Calculated properties

HSE06@PBE gives Al3InN4 in Pm-3m (at 6 GPa) a calculated direct band gap of 4.958 eV.
PBE gives In2Ga2AlN5 in C2221 (-0.5% uniaxial strain along [010]) a calculated direct band gap of 0.691 eV.
LDA predicts that a sheet of InBCO has a calculated direct band gap of 0.766 eV.
Experiment gives Sn3N4 (Fd-3m) a band gap of 1.55 eV (γ, spinel). HSE06 gives spinel tin(IV) nitride in Fd3̄m, #227 a calculated direct band gap of 1.583 eV.
HSE06@PBE gives Cs3TaO8 in I-42m (+3% biaxial strain in the (110) plane) a calculated direct band gap of 5.442 eV.
PBE gives MgHgS2 in R3m (-1.6% uniaxial strain along [11-20]) a calculated direct band gap of 0.892 eV.
r²SCAN predicts that a two-dimensional crystal of platinum ditelluride has a calculated direct band gap of 1.264 eV.
Experiment gives MgO (Fm-3m) a band gap of 7.6 eV. PBEsol gives magnesia in P4₂/mnm, #136 a calculated direct band gap of 3.381 eV.
GW (G₀W₀@PBE) predicts that ordered Sc₀.₅In₀.₅N in P4/mmm, #123 (-1% uniaxial deformation along [110]) has a calculated direct band gap of 1.514 eV.
HSE06@PBE predicts that YGa2Al3N6 in P3m1 (+3% biaxial strain in the (11-20) plane, other dimensions held) has a calculated direct band gap of 2.806 eV.
Measurements on GaAs (F-43m) find a band gap of 1.43 eV (bulk). PBE0@PBE gives wurtzite GaAs in P63mc a calculated direct band gap of 1.872 eV.
As measured, LaScO3 (Pnma) has a band gap of 6.0 eV (onset of optical conductivity). GW (G₀W₀@PBE) gives lanthanum scandate in P3m1, #156 a calculated direct band gap of 5.487 eV.
WC gives AlLuSc₂O₆ in P6̄m2, #187 (at p = 1.5 GPa) a calculated direct band gap of 3.584 eV.
HSE06@PBE predicts that a two-dimensional crystal of LaOBiS₂ (biaxial in-plane strain ε = +1%) has a calculated direct band gap of 1.335 eV.
PBE predicts that titanium orthosilicate in P6₃, #173 has a calculated direct band gap of 4.120 eV.
HSE06 predicts that CdMgSn2O6 in R3 (+2.4% biaxial strain in the (11-20) plane) has a calculated direct band gap of 3.054 eV.
HSE06@PBE gives SiGe5N8 in I-4 (+1% biaxial strain in the (001) plane) a calculated direct band gap of 3.357 eV.
WC gives Ga₂InAlO₆ in P3̄m1, #164 a calculated direct band gap of 1.961 eV.
PBEsol gives TiSnPb₂O₆ in P4mm, #99 a calculated direct band gap of 2.223 eV.
LDA gives Hf₄Zn₃SnO₁₂ in Im3̄, #204 a calculated direct band gap of 3.733 eV.
HSE06@PBE predicts that BiSbO4 in P21/c (-1.5% biaxial strain in the (001) plane) has a calculated direct band gap of 2.601 eV.
HSE06@PBE gives ordered ZnS₀.₅Se₀.₅ in P3m1, #156 ((0001)-plane biaxial strain: +1%) a calculated direct band gap of 2.383 eV.
HSE06 gives ordered Ge₀.₁₂₅Si₀.₈₇₅ in Amm2, #38 a calculated direct band gap of 1.240 eV.
PBEsol predicts that ZnCd₅Se₆ in R3, #146 has a calculated direct band gap of 0.596 eV.
PBE+D3 predicts that Ga₃InTeSe₃ in P3m1, #156 (+3.6% shear deformation between [11̄00] and [112̄0]) has a calculated direct band gap of 0.218 eV.
PBE predicts that MgZn5O6 in P-4m2 (+1.5% uniaxial strain along [100], other dimensions held) has a calculated direct band gap of 0.981 eV.
mBJ predicts that HfZr2GeO8 in P-4m2 has a calculated direct band gap of 2.494 eV.
HSE06@PBE predicts that Na2SeO3 in P321 (+1.5% biaxial strain in the (0001) plane) has a calculated direct band gap of 5.701 eV.
PBE0 gives ZrMgLi₂O₄ in I4̄m2, #119 (+0.8% uniaxial deformation along [001]) a calculated direct band gap of 5.700 eV.
When unstrained HfSe2 (1T, P-3m1) is measured, the smallest direct gap is 2.02 eV (reflectivity). HSE06@PBE predicts that 1T-hafnium diselenide in P3̄m1, #164 (-0.8% uniaxial deformation along [112̄0]) has a calculated direct band gap of 2.150 eV.
r²SCAN predicts that calcium zirconium oxide in Cm, #8 has a calculated direct band gap of 3.624 eV.
BLYP gives CdPbTe₂ in P3m1, #156 a calculated direct band gap of 1.259 eV.